compound & space group & case & theory & remark & result & expt. \\
\hline
SnWO5 & Pmn21 & at 3 GPa & PBE & - & computed band gap 0.94 eV & - \\
ordered Hg$_{0.125}$Zn$_{0.875}$Se$_{0.5}$S$_{0.5}$ & Pm & biaxially strained by -1% in the (001) plane & PBE & - & hole mass (harmonic mean over directions) 0.316 m_e; energy relative to the unstrained cell 1.905 meV/atom; mean in-plane stress, positive in tension -1.230 GPa & - \\
hexagonal nickel(II) telluride & - & - & PBE & - & volume 18.6 Å³/atom & volume 18.15 Å³/atom (diffraction) \\
Fe$_2$PdZn & P4/mmm & - & PBE & not the ground state & largest spin moment on one atom 2.734 μB & - \\
ordered In$_{0.75}$Ga$_{0.25}$P & Amm2 & biaxially strained by +0.75% in the (001) plane & HSE06@PBE & - & computed smallest direct gap 1.295 eV & In0.75Ga0.25P (P63mc): band gap 1.6 eV (nanostructure, 10 K, photoluminescence assigned to band-to-band emission) \\
SnMgGe$_2$N$_4$ & Cm & - & HSE06@PBE & - & computed band gap 1.64 eV & - \\
BaHg & Pm$\bar{3}$m & - & PBEsol & - & volume 34.0 Å³/atom & - \\
Bi2O2Se & I4/mmm & at 4.5 GPa & PBE & - & hole mass (harmonic mean over directions) 0.495 m_e & Bi2O2Se (I4/mmm) at ambient pressure: hole mass 2.41 m_e (single crystal, longitudinal, ARPES) \\
Cs$_2$GeI$_6$ & Fm$\bar{3}$m & constrained to the Cs$_2$SnI$_6$ lattice & PBEsol & - & mean distance to the nearest neighbour 3.056 Å; mean distance from the Ge site to its 6 nearest neighbours 2.762 Å & - \\
Ga$_2$PBr & P4/mmm & - & SevenNet-0 (machine-learned potential) & - & elastic constant C11 61.89 GPa; elastic constant C12 65.44 GPa; elastic constant C13 51.38 GPa; elastic constant C33 78.04 GPa; elastic constant C44 -8.35 GPa & - \\
zirconium nitride & P6$_3$/mmc & biaxially strained by -4.5% in the (0001) plane & PBE & - & volume 11.3 Å³/atom & unstrained ZrN (Fm-3m): volume 11.99 Å³/atom (diffraction) \\
W2MoSi6 & C222 & -2% biaxial strain in the (001) plane & RPBE & - & energy relative to the unstrained cell 14.82 meV/atom; mean in-plane stress, positive in tension -8.979 GPa & - \\
CsKTeCl$_6$ & F$\bar{4}$3m & (111) biaxial strain, ε$_∥$ = +4.5%, ε$_⊥$ = 0 & HSE06 & - & computed smallest direct gap 3.723 eV & - \\
MgHfSi$_2$O$_7$ & C2 & - & PBE & - & hole mass (harmonic mean over directions) 2.565 m_e & - \\
WMo2ReS8 & P3m1 & - & PBE+D3(BJ) & - & net magnetic moment 0.02 μB/atom & - \\
Sn$_2$CGe & P6$_3$mc & - & PET-OMat-S (machine-learned potential) & - & volume 22.8 Å³/atom & - \\